[r2SCAN+U] VCrLi2O4 in C2/m, #12 (remark: the magnetic order is undecided): largest atomic moment = 2.40 μB, magnetisation = 0.16 T, lead of parallel spins over the best other order = -53 meV per magnetic atom
[GGA-PBE] LiSrP in P63/mmc: density = 3.12 g/cm³, cohesive energy = 3.24 eV/atom
[DD-RSH-CAM with spin-orbit coupling] Cd2CaAsP in P3m1, #156: computed excess of the least direct gap over the band gap by DD-RSH-CAM = 0.00 eV
[GGA-PBE] TiK2Br6 in Fm-3m, #225: density = 3.35 g/cm³, energy above competing phases = 10 meV/atom, cohesive energy = 3.16 eV/atom
[r2SCANh] HgSO4 in Cmcm: volume = 13.7 Å³/atom; vs measured: HgSO4 (Pmn21): volume = 12.65 Å³/atom (diffraction)
[GGA-PBE] sudburyite (PdSb) in P63/mmc: net moment = 0.00 μB/atom
[r²SCAN] Li3PSe4 in I-42m, #121: electronic permittivity by r2SCAN = 4.65
[HSE] BaI2 in P-62m: computed least direct gap = 3.88 eV
[r²SCAN] UBiNa5O8 in Pmmm, #47: net moment = 0.00 μB/atom
[HSE] TlCdF3 in P4mm: computed least direct gap = 5.39 eV
[r²SCAN] AuO2 in P2/m, #10: volume = 12.9 Å³/atom
[r2SCAN+rVV10] VIn2Te4 in P-3m1, #164 (remark: the magnetic order is undecided): net moment = 0.00 μB/atom
[r²SCAN] Au2LuAgF6 in P-1, #2: net moment = 0.00 μB/atom
[r2SCAN+rVV10] ordered Rb0.5Na0.5Te in P63/mmc, #194: density = 3.76 g/cm³, energy above competing phases = 80 meV/atom, cohesive energy = 2.62 eV/atom
[r2SCAN+U] CrRbCs2O4 in P21, #4: density = 4.34 g/cm³, energy above competing phases = 14 meV/atom
[r²SCAN] Cs2PtIrO6 in P-3m1: density = 6.65 g/cm³, energy above competing phases = -14 meV/atom, cohesive energy = 4.21 eV/atom